DFT results

We ran B3LYP on calcite-type FeBO3 [R-3c] and found that its site-resolved spin magnetic moment of Fe is 4.04 μB. As measured, it has an ordered moment of 4.7 μB (for Fe, at 77 K).
We ran DFT (PBEsol) on CdYb2S4 thiospinel and found that its volume per atom is 23.9 Å³ per atom. In the lab, CdYb2S4 (Fd-3m) shows a volume of 24.24 Å³/atom (diffraction).
We ran r²SCAN+D4 on zircon-type VBiO4 and found that its ΔE_f is -2.16 eV atom⁻¹.
When 2H-MoSe2 is calculated with B3LYP (remark: it relaxed far from the starting structure), the ΔE_f is -0.69 eV atom⁻¹. Experiment gives it a formation enthalpy of -234.2 kJ/mol (powder, 298.15 K, fluorine-combustion calorimetry).
When Ga3Ce3Ge2O10S3 [No. 190] (structure from r2SCAN relaxation) is calculated with CAM-B3LYP, the computed energy band gap is 6.56 eV.
We ran QSGW on tetragonal TlSe (based on the r²SCAN-rVV10 crystal structure) and found that its computed smallest valence-to-conduction band separation at the same k-point is 1.65 eV. Experiment gives it a smallest direct gap of 0.99 eV (in the basal plane, polarised optical measurement).
When szomolnokite (FeSO4·H2O) [C2/c] is calculated with r²SCAN+D4, the ΔE_f is -1.39 eV atom⁻¹. In experiments on it, the formation enthalpy is -1243.7 kJ/mol for FeSO4(H2O), or -1.4322 eV/atom (298 K).
When cubic CsPbCl3 [Pm-3m] is calculated with HSE06 hybrid DFT, the ΔE_f is -1.61 eV atom⁻¹.
We ran OFR2 on alpha-MoSi2 [I4/mmm] and found that its unit-cell parameter a is 3.198 Å and its c-axis lattice parameter is 7.810 Å. Measurements on MoSi2 (I4/mmm) find a = 3.2, c = 7.86 Å (C11b).
When Bi12TiO20 [I23] is calculated with r2SCAN meta-GGA, the bulk modulus B is 61 GPa.
When AlOCl [Pmmn] is calculated with r²SCAN+D3, the volume per atom is 14.7 Å³ per atom. Experiment gives it a volume of 16.71 Å³/atom (diffraction).
We ran DFT (PBEsol) on B2 CoHf and found that its site-resolved spin magnetic moment of Hf is 0.03 μB and its site-resolved spin magnetic moment of Co is 0.61 μB.